| crystal | experiment | theory | calculated width of the largest electronic gap close to E_F [eV] | calculated HOMO-LUMO energy gap ΔE_HL [eV] |
|---|---|---|---|---|
| 2H epsilon-gallium selenide | band gap 2.01 eV (hexagonal layered, 300 K, photoluminescence) | DD-r2SCANH | 2.213 | 2.213 |